1. Sc(CN2)F (space group C2/m): HSE E_form -1.7 eV/atom
2. Zr3Sn (space group P63/mmc): r²SCAN volume 22 Å^3/atom [observed: Zr3Sn (Pm-3n): volume = 22.31 Å³/atom (diffraction)]
3. LaCuOSe (space group P4/nmm): HSE06+D3 volume 17 Å^3/atom [observed: volume = 18.19 Å³/atom (diffraction)]
4. NaCu4S4 (space group P-3m1): anisotropic Eliashberg theory in PBEsol superconducting transition temperature from anisotropic Eliashberg theory 0.0 K
5. RuSi4P4 (space group P1): r2SCAN+rVV10 net magnetic moment μ 0.0 μB per atom
6. ZrTiSe4 (space group P2/m): r2SCAN+rVV10 theoretical density 5.28 g/cm³, cohesive energy E_c 5.03 eV/atom, DOS at the Fermi level 0.026 per eV per atom
7. Zr2TcAg (space group Fm-3m): GGA-PBE net magnetic moment μ 0.0 μB per atom
8. MoF3 (space group R-3c): HSE theoretical min. direct gap 4.09 eV, theoretical density 4.04 g/cm³ [observed: density = 4.64 g/cm³]
9. BaCd (space group Pm-3m): isotropic Eliashberg theory in r2SCAN superconducting critical temperature T_c (isotropic Migdal–Eliashberg, r2SCAN) 0.3 K
10. BaPoO3 (space group R-3c): HSE theoretical min. direct gap 0.25 eV, theoretical density 7.77 g/cm³, decomposition energy (negative if stable) 10 meV per atom
11. LaHgI5 (space group Cm): HSE06+D3 volume 39 Å^3/atom
12. KCuIn2S4 (space group I-4m2): r²SCAN net magnetic moment μ 0.0 μB per atom